Calculated properties

## Sn2Si3Ge5 [R3m], +1.5% uniaxial strain along [0001]
PBE results
cell parameter along the c axis: 51.52 Å
ρ$_{calc}$: 4.495 g/cm³
avg. NN distance r$_{NN}$: 2.488 Å
minimum first-shell coordination distance d$_{min}$ of Sn: 2.605 Å
maximum first-shell bond length around tin: 2.708 Å
avg. transverse strain ε$_{T}$: -0.287 %

## Y2HfTiO7 [C2/m], C2/m order with 0% unlike pairs
WC results
energy relative to the Cm ordering: 9.984 meV/atom

## YGaO$_{3}$ [R3c]
MACE-MPA-0 (machine-learned potential) results
shear modulus (VRH average): 61.40 GPa
aggregate Young's modulus Y (VRH): 157.7 GPa
c$_{11}$: 278.6 GPa
c$_{12}$: 140.1 GPa
c$_{13}$: 67.88 GPa
c$_{33}$: 121.2 GPa

## BaMgSeTe [R3m]
PBE results
lowest optical phonon frequency at Γ (imaginary shown as negative): 69.75 1/cm

## KNaCrO$_{3}$ [C2/c]
PBE+U results
lattice parameter along the a axis: 5.772 Å
unit-cell parameter b: 11.05 Å
cell parameter along the c axis: 5.468 Å
β angle of the conventional unit cell: 100.6 degrees

## zinc blende ZnS, -0.8% [001] uniaxial strain
PBE results
electron effective mass: 0.17 m₀
experimental value: unstrained ZnS (zincblende, F-43m): electron mass 0.34 m_e (average mass at zone centre)

## YScInN3 [P3m1], -2% uniaxial strain along [0001]
HSE06 results
calculated E$_{g}$ (direct): 3.184 eV

## V$_{2}$WN$_{3}$ [P-62c]
PET-OMAD-S (machine-learned potential) results
shear modulus (VRH average): 226.3 GPa
aggregate Young's modulus Y (VRH): 554.0 GPa
c$_{11}$: 588.4 GPa
c$_{12}$: 172.7 GPa
c$_{13}$: 187.6 GPa
c$_{33}$: 764.1 GPa

## silver aluminum disulfide [P3m1], +2% [1-100] uniaxial strain
PBE0@PBE results
calculated energy gap: 3.53 eV
experimental value: unstrained AgAlS2 (I-42d): band gap 3.13 eV (single crystal, room-temperature gap)

## Zr$_{5}$C$_{2}$N$_{3}$ [R-3m]
MACE-MPA-0 (machine-learned potential) results
lowest optical phonon frequency at Γ (imaginary shown as negative): 99.28 1/cm

## Pt2Mo-type VNi$_{2}$ [Immm], uniaxially strained by +4.5% along [100], zero transverse strain
MEAM (force field) results
remark: doubtful: it relaxed to a cell whose proportions differ from the given one's by over 8%
energy difference ΔE with respect to the unstrained lattice: 20.42 meV/atom
σ$_{uniaxial}$ (tensile > 0): 11.34 GPa

## Si$_{8}$CGe$_{7}$ [Amm2], uniaxially strained by +2% along [100], zero transverse strain
PBEsol results
mean density of states in a window of roughly ±0.4 eV centred on E$_{F}$: 0.086 states/eV per atom
energy difference ΔE with respect to the unstrained lattice: 3.713 meV/atom
σ$_{uniaxial}$ (tensile > 0): 3.093 GPa